Calculated properties

Within r2SCAN0, EuWO₄ (space group I4₁/a, #88) is found to have a computed minimum direct band gap of 3.15 eV. Within DFT (PBEsol), Ag2GeS3 (space group Cmc21) is found to have a computed minimum direct band gap of 0.57 eV. In the lab, it shows a smallest direct gap of 2.13 eV (powder, UV-vis diffuse reflectance). B-type Sm₂O₃ (geometry optimized with r2SCAN) was studied in mTASK (remark: 4f levels left out), where its computed minimum direct band gap equals 5.71 eV. Measurements on Sm2O3 (B-form, C2/m) find an optical gap of 5.04 eV (film, 298 K, UV absorption edge). Within HSEsol, diopside (CaMgSi₂O₆) (space group C2/c, #15) is found to have a computed minimum direct band gap of 7.03 eV. NaSc(SeO₃)₂ (space group Pnma, #62) was studied in r2SCANh, where its computed minimum direct band gap equals 5.25 eV. Experimentally, it has an optical gap of 5.5 eV (298 K, UV-vis diffuse reflectance). CoFe₂O₄ (space group Imma, #74) was studied in B3LYP, where its computed minimum direct band gap equals 2.20 eV. NaBaP₃O₉ (space group P2₁2₁2₁, #19) was studied in BLYP, where its computed minimum direct band gap equals 5.22 eV. Ga₄SnSe₇ (space group Pc, #7) (r2SCAN+rVV10 optimized structure) was studied in G₀W₀@PBE, where its computed minimum direct band gap equals 2.83 eV. As measured, Ga4SnSe7 (Pc) has a band gap of 2.55 eV (monoclinic, single crystal).